DFT results

When GaSc₂N₃ [Immm, No. 71] (+3.6% uniaxial strain along [100], other dimensions held) is calculated with PBEsol, the lowest optical-branch frequency at the BZ center (negative for an imaginary mode) is 86.66 cm-1.

We ran HSE06@PBE on Hf₂ZnMgO₆ [R3, No. 146] (-0.8% biaxial strain in the (0001) plane) and found that its calculated lowest direct band-gap energy E_dir is 6.534 eV.

When TaTiO₄ [P4̄m2, No. 115] (at 4.5 GPa) is calculated with rSCAN, the density of states within about 0.2 eV of the Fermi energy is 0.442 states/eV per atom, the spin polarization ratio near the Fermi energy is 81.04 % and the maximum local spin moment is 0.762 μ_B.

We ran GFN1-xTB (tight binding) on Ge5Si3 [P3m1] (+1.6% uniaxial strain along [1-100]) and found that its energy relative to the unstrained structure is 1.942 meV atom⁻¹ and its longitudinal stress in uniaxial tension (+) or compression (−) is 1.639 GPa.

When Nb₃Ru₂N₅ [R3̄m, No. 166] is calculated with PBE, the cell length a is 3.202 Å, the c-axis length is 35.29 Å, the crystallographic density Dx is 8.761 g cm⁻³, the mean NN distance is 2.153 Å, the minimum distance from N to its nearest neighbors is 2.073 Å and the maximum first-shell bond length around nitrogen is 2.266 Å.

We ran PBE on Ge3C [P3m1] and found that its cell length a is 3.662 Å, its c-axis length is 12.23 Å, its crystallographic density Dx is 5.375 g cm⁻³, its mean NN distance is 2.166 Å, its minimum distance from C to its nearest neighbors is 2.007 Å and its maximum first-shell bond length around carbon is 2.194 Å.

We ran PBEsol on CoNi4Si10 [Immm] (-2.4% biaxial strain in the (001) plane) and found that its maximum first-shell bond length around silicon is 2.347 Å and its (001) out-of-plane strain is 2.067 %.

We ran PBE on WGeSi [Cm, No. 8] (+2% biaxial strain in the (001) plane) and found that its density of states within about 0.2 eV of the Fermi energy is 0.199 states/eV per atom, its energy relative to the unstrained structure is 15.46 meV atom⁻¹ and its direction-averaged in-plane stress σip (positive for tension) is 8.185 GPa.

When hcp palladium is calculated with r2SCAN, the Debye temperature from elastic wave velocities is 219.8 K. In experiments on Pd (Fm-3m), the Debye temperature is 273 K.

When Ge₂OF₅ [C2/m, No. 12] is calculated with PBEsol, the Ge-site bond distance averaged over the first neighbor shell is 1.997 Å.

We ran PET-MAD-S 1.6 (machine-learned potential) on β-carborundum (remark: doubtful: it includes the strain energy of another functional's geometry) and found that its relative total energy (P6̄m2 phase taken as zero) is -521.6 meV atom⁻¹.

When CSi₅ [P3m1, No. 156] is calculated with PBEsol, the density of states within about 0.2 eV of the Fermi energy is 0.133 states/eV per atom, the polycrystalline shear modulus in the Voigt-Reuss-Hill approximation is 56.91 GPa, the VRH Young's modulus is 144.0 GPa, the stiffness matrix element C11 is 157.4 GPa, the stiffness matrix element C12 is 53.58 GPa and the stiffness matrix element C13 is 65.48 GPa.

When Al₃Ag [C2/m, No. 12] (+0.8% biaxial strain in the (001) plane) is calculated with EAM (force field), the energy relative to the unstrained structure is 0.844 meV atom⁻¹ and the direction-averaged in-plane stress σip (positive for tension) is 0.991 GPa.

We ran PBE on GaAl2N3 [Immm] (-2% biaxial strain in the (001) plane) (remark: without LO-TO splitting) and found that its maximum zone-center phonon frequency (no LO-TO splitting) is 663 cm-1.

We ran GW (G₀W₀@PBE) on MoSeTe [P-3m1] and found that its calculated band-gap energy is 0.78 eV.

When Ni₅Te₈ [P3̄m1, No. 164] (+0.8% biaxial strain in the (11-20) plane) is calculated with PBE, the cell length a is 7.883 Å, the c-axis length is 5.381 Å, the crystallographic density Dx is 7.589 g cm⁻³, the mean NN distance is 2.616 Å, the minimum distance from Te to its nearest neighbors is 2.609 Å and the maximum first-shell bond length around tellurium is 2.673 Å.

We ran PBEsol+SOC on Cd₂SSe [P3m1, No. 156] (remark: doubtful: it includes the strain energy of another functional's geometry) and found that its formation energy per atom is -0.57 eV/atom.

When Sn₂CuAgNi₄ [R3̄m, No. 166] is calculated with PET-OMat-S (machine-learned potential), the stiffness matrix element C11 is 224.5 GPa, the stiffness matrix element C12 is 114.2 GPa, the stiffness matrix element C13 is 88.89 GPa, the stiffness matrix element C33 is 230.7 GPa and the stiffness matrix element C44 is 24.90 GPa.

When B₆P (boron subphosphide) [R3̄m, No. 166] (at 3 GPa) is calculated with HSE06@PBE, the calculated lowest direct band-gap energy E_dir is 3.489 eV.

We ran PET-OMat-S (machine-learned potential) on Ga₃AlAs₂Sb₂ [P1, No. 1] (P1 order with 46% unlike pairs) and found that its atomic volume is 26.9 A^3/atom.

When RuGe₂ [Cmce, No. 64] (+1% biaxial strain in the (001) plane) is calculated with PET-MAD-S 1.6 (machine-learned potential), the atomic volume is 16.1 A^3/atom.

We ran PBE+SOC on Sn₂Zn₃Ag₃ [Pmm2, No. 25] (remark: doubtful) and found that its density of states within about 0.2 eV of the Fermi energy is 0.317 states/eV per atom.

We ran PBE on pre-perovskite lead titanium oxide (+1.5% biaxial strain in the (001) plane) and found that its energy relative to the unstrained structure is 1.613 meV atom⁻¹ and its direction-averaged in-plane stress σip (positive for tension) is 1.099 GPa.

We ran PBE on Cu2Cd2N [P4/mmm] (at 1.5 GPa) and found that its density of states within about 0.2 eV of the Fermi energy is 0.358 states/eV per atom.

We ran revPBE on CGeSi₁₄ [P4̄2m, No. 111] (remark: doubtful: it includes the strain energy of another functional's geometry) and found that its formation energy per atom is 0.09 eV/atom.

When TaScB₂ [Pmn2₁, No. 31] is calculated with LDA, the density of states within about 0.2 eV of the Fermi energy is 0.523 states/eV per atom.

When a sheet of MoTe2 is calculated with LDA, the EA is 3.90 eV.

We ran MACE-MPA-0 (machine-learned potential) on LiAlHf2O6 [Pmm2] (remark: without LO-TO splitting) and found that its maximum zone-center phonon frequency (no LO-TO splitting) is 824 cm-1.

We ran LDA (VWN) on h-BN [P63/mmc] (+0.75% biaxial strain in the (0001) plane) and found that its calculated lowest direct band-gap energy E_dir is 3.340 eV. In experiments on BN (hexagonal (layered), P63/mmc), the smallest direct gap is 6.42 eV (film, 300 K, photocurrent excitation spectroscopy).

When Cu₃Ru [P6̄m2, No. 187] is calculated with MACE-MPA-0 (machine-learned potential), the polycrystalline shear modulus in the Voigt-Reuss-Hill approximation is 58.10 GPa, the VRH Young's modulus is 155.3 GPa, the stiffness matrix element C11 is 251.2 GPa, the stiffness matrix element C12 is 144.5 GPa, the stiffness matrix element C13 is 97.87 GPa and the stiffness matrix element C33 is 249.1 GPa.

When ZnCd₂S₂Se [Imm2, No. 44] (-2.4% uniaxial strain along [010]) is calculated with PBEsol, the energy relative to the unstrained structure is 2.790 meV atom⁻¹ and the longitudinal stress in uniaxial tension (+) or compression (−) is -1.470 GPa.

We ran PET-MAD-S 1.6 (machine-learned potential) on Ga₆PAs₂Sb₃ [Pm, No. 6] (remark: without LO-TO splitting) and found that its maximum zone-center phonon frequency (no LO-TO splitting) is 326 cm-1.